Simulation summary

Calculations on LaRhSe in P6$_{3}$/mmc with r²SCAN+rVV10 yield a V/N of 21.3 A^3/atom.
With r²SCAN, we obtain for CsBaSi2NH6F22 in P1 a V/N of 13.8 A^3/atom.
With r²SCAN, we obtain for Ti$_{3}$Fe$_{4}$Ge in Im$\bar{3}$m a V/N of 12.2 A^3/atom.
With r²SCAN+rVV10, we obtain for Zr$_{3}$Bi$_{5}$ in P6/mmm (no spin) a V/N of 35.6 A^3/atom.
Calculations on Sc$_{3}$Se$_{5}$ in C2/m with r²SCAN+rVV10 yield a V/N of 24.0 A^3/atom.
With r²SCAN, we obtain for Li2CuF6 in P42/mnm a V/N of 10.2 A^3/atom.
Calculations on AlHTe in P2$_{1}$/c with r²SCAN+rVV10 yield a V/N of 21.0 A^3/atom.
Calculations on La$_{2}$GeBr$_{2}$ in P$\bar{3}$m1 with r²SCAN+D4 yield a V/N of 33.9 A^3/atom.
Calculations on PdZrO$_{3}$ in P$\bar{1}$ with r²SCAN yield a V/N of 12.2 A^3/atom.
As measured, Ba3(AsO4)2 (R-3m) has a volume of 15.63 Å³/atom (diffraction). Calculations on Ba$_{3}$(AsO$_{4}$)$_{2}$ in R$\bar{3}$m with r²SCANh yield a V/N of 15.7 A^3/atom.
Calculations on Na$_{2}$CdSiO$_{4}$ in I$\bar{4}$2m with r²SCAN yield a V/N of 13.5 A^3/atom.
With r²SCAN, we obtain for YReFe in Imma a V/N of 17.8 A^3/atom.
With vdW-DF3-opt2, we obtain for AgSbTeS in R3m a V/N of 24.3 A^3/atom.
Calculations on Nb$_{9}$In$_{22}$Si$_{4}$ in P4/mbm (no spin) with r²SCAN yield a V/N of 22.7 A^3/atom.
Calculations on CdCr$_{2}$Te$_{4}$ in Fd$\bar{3}$m with r²SCAN+rVV10 yield a V/N of 27.9 A^3/atom.
With r²SCAN, we obtain for Be$_{12}$Sb$_{4}$O$_{21}$ in P1 a V/N of 9.2 A^3/atom.
Measurements on Fe2O3 (R-3c) find a volume of 10.06 Å³/atom (diffraction). With r²SCAN+U, we obtain for Fe$_{2}$O$_{3}$ in Imma a V/N of 11.0 A^3/atom.
With r²SCAN, we obtain for Nb$_{2}$Rh$_{2}$B$_{3}$ in Cm a V/N of 11.4 A^3/atom.
Calculations on FeScGaAlN$_{4}$ in Cm with r²SCAN yield a V/N of 11.0 A^3/atom.
Calculations on LaFeGa$_{6}$ in P4/mmm with r²SCAN yield a V/N of 18.5 A^3/atom.
With r²SCAN, we obtain for Au$_{2}$TaF$_{3}$ in Pm a V/N of 17.1 A^3/atom.
Calculations on RhNbF$_{8}$ in R$\bar{3}$m with r²SCAN+rVV10 yield a V/N of 11.7 A^3/atom.
With r²SCAN+rVV10, we obtain for Sc$_{2}$Ge$_{2}$TeF$_{13}$ in P2$_{1}$/c a V/N of 13.3 A^3/atom.
With r²SCAN, we obtain for TiRuO$_{4}$ in I4$_{1}$/a a V/N of 10.5 A^3/atom.